LaAlGe (I41md), +3.6% biaxial strain in the (001) plane / r²SCAN / volume per atom 25 Å^3/atom [observed: unstrained LaAlGe (I41md): volume 23.23 Å³/atom (diffraction)]
cubic SrF2, under an applied pressure of 20 GPa / GW (G₀W₀@PBE) / calculated band gap 11.2 eV
YAu (Pm-3m), at the lattice parameters of YCu / r²SCAN / C44 52.68 GPa / ħω_p (directional average) 5.869 eV / ρ × λ (directional average) 11.26 10⁻¹⁶ Ω m² / ν_VRH 0.369 / longitudinal wave velocity of the polycrystalline aggregate 4.210 km/s / shear sound speed (polycrystalline) 1.915 km/s
alpha-CsCl (Pm-3m), at 3 GPa / PET-OMAD-S (machine-learned potential) / bulk elastic modulus 33 GPa [observed: CsCl (CsCl type, Pm-3m) at ambient pressure: bulk modulus 18.2 GPa]
2H-SiC (P63mc), +3% biaxial strain in the (10-10) plane / HSE06@PBE / calculated band gap 3.0 eV [observed: unstrained SiC (2H, P63mc): band gap 3.2 eV]
B3 AlP, +1.2% isotropic strain within the (001) plane / GW (G₀W₀@PBE) / calculated minimum direct band gap 4.024 eV [observed: unstrained AlP (cubic, F-43m): smallest direct gap 3.6 eV (4.2 K, at Γ point)]
fluorite-type CoSi2 (Fm-3m), +1.5% strain along the [001] axis, no transverse cell relaxation / GGA-PBEsol / softest optical mode frequency at q = 0 (negative if unstable) 320.5 cm^-1 / 300 K lattice-scattering resistivity in the basal plane 9.716 μΩ·cm / ρph(300 K) along c 9.388 μΩ·cm / λ 0.389 / electron mean free path λ (300 K) 10.32 nm [observed: unstrained CoSi2 (Fm-3m): resistivity 17.25 μΩ cm; unstrained CoSi2 (fluorite, Fm-3m): resistivity 15 μΩ cm (298 K, approximate)]
fcc K / r²SCAN / λ 0.092 / electron mean free path λ (300 K) 71.08 nm [observed: K (Im-3m): electron–phonon coupling constant 0.13 (empirical, from tunnelling, Tc and specific heat)]
AgAl (P3m1) / PET-OMat-S (machine-learned potential) / formation energy from the elements 0.0 eV atom⁻¹
NbZrRuC (P-6m2) / GGA-PBEsol / softest optical mode frequency at q = 0 (negative if unstable) 48.59 cm^-1
Nb (Im-3m), under an applied pressure of 1.5 GPa / r²SCAN / electronic density of states near the Fermi level (within about 0.2 eV) 1.445 states/eV per atom / average band velocity magnitude at EF 5.884 10⁵ m/s
hcp Ru (P63/mmc), at 4.5 GPa / PET-OMAD-S (machine-learned potential) / volume per atom 13 Å^3/atom [observed: Ru (P63/mmc) at ambient pressure: volume 13.55 Å³/atom (diffraction)]